Computed values

Within r2SCAN meta-GGA, tetragonal Ag2 K1 P1 S4 in I-42m (remark: without LO-TO splitting) is found to have a top optical phonon of 523 cm⁻¹.
cubic Si2 Sr1 in P4132 (+1.5% biaxial strain in the (001) plane) was studied in SevenNet-0 (machine-learned potential) (remark: without LO-TO splitting), where its top optical phonon equals 327 cm⁻¹.
Within DFT (PBEsol), rhombohedral Bi2 Ga1 O6 Sc1 in R-3 (on the lattice of ScBi2AlO6) (remark: without LO-TO splitting) is found to have a top optical phonon of 709 cm⁻¹.
Within DFT (PBE), cubic ZnSe (-3% biaxial strain in the (001) plane) (remark: without LO-TO splitting) is found to have a top optical phonon of 210 cm⁻¹. Measurements on unstrained ZnSe (zinc blende, F-43m) find a highest zone-centre phonon of 205 cm⁻¹ (powder, 300 K, Raman scattering).
tetragonal Br1 I5 K2 Si1 in I4mm was studied in MACE-MPA-0 (machine-learned potential) (remark: without LO-TO splitting), where its top optical phonon equals 271 cm⁻¹.
monoclinic Hf1 Nb1 O4 in C2/m was studied in SevenNet-0+D3(BJ) (machine-learned potential) (remark: without LO-TO splitting), where its top optical phonon equals 793 cm⁻¹.
Within PET-OMAD-S (machine-learned potential), monoclinic Al6 Ga1 N8 Sb1 in Pm (remark: without LO-TO splitting) is found to have a top optical phonon of 800 cm⁻¹.
hcp Re in P63/mmc was studied in r2SCAN meta-GGA (remark: without LO-TO splitting), where its top optical phonon equals 114 cm⁻¹.